Simulation summary

Within HSE06+D3, N (nitrogen) (C222$_1$) (at 0.5 GPa) is found to have a lattice constant b of 6.062 Å, a density of 1.200 g/cm³, a mean distance to the nearest neighbour of 1.102 Å, a shortest distance from N to its first shell of neighbours of 1.102 Å and a longest distance from N to its first shell of neighbours of 1.102 Å. Experimentally, N2 (cubic, Pa-3) at ambient pressure has a density of 1.03 g/cm³ (20 K). HNiTe$_2$ (Pmn2$_1$) was studied in r²SCAN+rVV10 (remark: doubtful: two programs disagree under rev-vdW-DF2), where its lattice constant b equals 8.130 Å. PdAu$_2$F$_5$ (C2/m) (+1% uniaxial strain along [100]) was studied in r²SCAN+D3(BJ) (remark: doubtful), where its lattice constant b equals 10.29 Å, its shortest distance from Au to its first shell of neighbours equals 2.084 Å and its longest distance from Au to its first shell of neighbours equals 2.084 Å. Within GGA-PBEsol, NaN3 (C2/m) is found to have a lattice constant b of 3.656 Å, a density of 1.870 g/cm³, a mean distance to the nearest neighbour of 1.506 Å and a β of the conventional cell of 108.7 °. In experiments on it, a = 6.211, b = 3.658, c = 5.323 Å (on the paper's own axes). In experiments on NaN3 (F5_1, trigonal, R-3m), the density is 1.846 g/cm³. Within rev-vdW-DF2, Se (selenium) (P2$_1$) is found to have a lattice constant b of 6.363 Å, a density of 4.851 g/cm³, a mean distance to the nearest neighbour of 2.409 Å and a β of the conventional cell of 90.97 °. In the lab, Se (phase not stated) shows a density of 4.79 g/cm³ (given as specific gravity). Within GGA-PBEsol, UFeSe3 (Cmcm) (remark: doubtful) is found to have a lattice constant b of 10.68 Å, a lattice constant c of 9.132 Å and a mean distance from the Se site to its 2 nearest neighbours of 2.430 Å. Within r²SCAN, AgC$_2$N$_3$ (silver dicyanamide) (Cmcm) (+1% uniaxial strain along [001]) is found to have a lattice constant b of 6.017 Å, a density of 3.352 g/cm³, a mean distance to the nearest neighbour of 1.332 Å, a shortest distance from Ag to its first shell of neighbours of 2.046 Å, a longest distance from Ag to its first shell of neighbours of 2.046 Å and a mean transverse strain of -0.387 %. C7H10Se5 (P1) was studied in r²SCAN+rVV10 (remark: doubtful), where its lattice constant b equals 7.056 Å and its lattice constant c equals 7.239 Å. Te$_2$O$_2$SeS (Pm) was studied in HSE06+D3, where its lattice constant b equals 3.594 Å, its lattice constant c equals 7.759 Å, its density equals 5.406 g/cm³, its mean distance to the nearest neighbour equals 2.121 Å, its β of the conventional cell equals 97.13 ° and its shortest distance from S to its first shell of neighbours equals 2.487 Å. Within r²SCAN+D3(BJ), C$_5$H$_{12}$N$_2$S (P2$_1$/c) (at 1 GPa) is found to have a lattice constant b of 9.558 Å, a lattice constant c of 7.797 Å, a density of 1.353 g/cm³, a mean distance to the nearest neighbour of 1.119 Å, a shortest distance from N to its first shell of neighbours of 1.022 Å and a longest distance from N to its first shell of neighbours of 1.022 Å.